Volume: theory against experiment

C6H9Cl3O (P21/c)
- calculated, r²SCAN+rVV10: 11.34 Å³/atom
- experiment: 12.29 Å³/atom (178 K, diffraction)

CsHo2Ag3Te5 (Cmcm)
- calculated, r²SCAN+rVV10: 30.64 Å³/atom
- experiment: 30.92 Å³/atom (293 K, diffraction)

GaH2P3O10 (P21/c)
- calculated, DFT-r2SCAN: 11.33 Å³/atom
- experiment: 11.26 Å³/atom (diffraction)

KCa(CO3)F (P-6m2)
- calculated, DFT-HSE06: 14.46 Å³/atom
- calculated, DFT-PBEsol: 14.17 Å³/atom
- calculated, SevenNet-l3i5 (machine-learned potential): 14.88 Å³/atom
- calculated, DFT-r2SCAN: 14.23 Å³/atom
- calculated, PET-OMAD-S+D3(BJ) (machine-learned potential): 13.75 Å³/atom
- calculated, WC: 14.14 Å³/atom
- calculated, PBE+D3(BJ): 14.36 Å³/atom
- calculated, DFT-PBE: 14.83 Å³/atom
- experiment: 14.32 Å³/atom (293 K, diffraction)

K2Mn3V2O8(CO3) (P63/m)
- calculated, r²SCAN+U: 13.71 Å³/atom
- experiment: 13.81 Å³/atom (293 K, diffraction)

KAg5S3 (P-62c)
- calculated, DFT-r2SCAN: 22.69 Å³/atom
- experiment: 22.18 Å³/atom (183 K, diffraction)
- experiment: 22.28 Å³/atom (296 K, diffraction)

C3H5F6FeN4O3P (P-1)
- calculated, r²SCAN+rVV10: 11.5 Å³/atom
- experiment: 12.55 Å³/atom (173 K, diffraction)

K2B2S7 (C2/c)
- calculated, DFT-r2SCAN: 23.01 Å³/atom
- calculated, r²SCAN+rVV10: 22.1 Å³/atom
- experiment: 22.50 Å³/atom (diffraction)

Mn7Sb10O18Br8 (P-1)
- calculated, r²SCAN+U+rVV10: 19.34 Å³/atom
- experiment: 19.50 Å³/atom (293 K, diffraction)

Cu3(PO4)2 (P-1)
- calculated, r²SCAN+U: 10.84 Å³/atom
- calculated, DFT-r2SCAN: 10.95 Å³/atom
- calculated, r²SCAN+rVV10: 10.71 Å³/atom
- experiment: 10.82 Å³/atom (diffraction)

(N2H6)(C2O2N8) (P-1)
- calculated, rVV10: 8.793 Å³/atom
- calculated, r²SCAN+D3(BJ): 8.692 Å³/atom
- calculated, r²SCAN+rVV10: 8.51 Å³/atom
- calculated, PBEsol+D3: 8.299 Å³/atom
- calculated, HSE06+D3(BJ): 9.148 Å³/atom
- calculated, r²SCAN+D4: 8.76 Å³/atom
- calculated, PET-OMat-S+D3(BJ) (machine-learned potential): 9.142 Å³/atom
- calculated, vdW-DF3-opt2: 8.617 Å³/atom
- experiment: 8.73 Å³/atom (153 K, diffraction)
- experiment: 8.77 Å³/atom (298 K, diffraction)

ZrSe3 (P21/m)
- calculated, DFT-PBEsol: 23.42 Å³/atom
- calculated, vdW-DF2: 27.1 Å³/atom
- calculated, DFT-r2SCAN: 25.01 Å³/atom
- calculated, r²SCANh: 25.01 Å³/atom
- calculated, DFT (LDA): 22.31 Å³/atom
- calculated, PBE0: 25.77 Å³/atom
- calculated, vdW-DF3-opt2: 23.61 Å³/atom
- calculated, DFT-PBE: 26.55 Å³/atom
- experiment: 23.74 Å³/atom (diffraction)
- experiment: 23.89 Å³/atom (diffraction)

NiTa2O6 (P42/mnm)
- calculated, DFT (LDA): 10.85 Å³/atom
- calculated, PET-OMat-S (machine-learned potential): 11.66 Å³/atom
- calculated, DFT-r2SCAN: 11.28 Å³/atom
- calculated, HSEsol: 11.05 Å³/atom
- calculated, MACE-MPA-0 (machine-learned potential): 11.7 Å³/atom
- calculated, DFT-HSE06: 11.31 Å³/atom
- calculated, optB86b-vdW: 11.36 Å³/atom
- calculated, HSE12: 11.26 Å³/atom
- experiment: 11.33 Å³/atom (diffraction)

C7H6Cl2N2S (P-1)
- calculated, r²SCAN+rVV10: 11.9 Å³/atom
- experiment: 12.70 Å³/atom (291 K, diffraction)

C14 Laves phase Li2Ca (P63/mmc)
- calculated, DFT-r2SCAN: 28.42 Å³/atom
- calculated, PET-OMat-S (machine-learned potential): 27.66 Å³/atom
- calculated, PET-MAD-S 1.6 (machine-learned potential): 28.49 Å³/atom
- calculated, DFT-PBEsol: 27.14 Å³/atom
- calculated, DFT-PBE: 27.72 Å³/atom
- calculated, vdW-DF-cx: 27.75 Å³/atom
- experiment: 28.97 Å³/atom (diffraction)

C9H7NS2 (P21/c)
- calculated, rVV10: 10.96 Å³/atom
- calculated, r²SCAN+rVV10: 10.88 Å³/atom
- calculated, HSE06+D3(BJ): 11.06 Å³/atom
- calculated, r²SCAN+D3(BJ): 10.98 Å³/atom
- calculated, PET-OMAD-S+D3(BJ) (machine-learned potential): 10.56 Å³/atom
- calculated, r²SCAN+D4: 11.06 Å³/atom
- experiment: 11.28 Å³/atom (295 K, diffraction)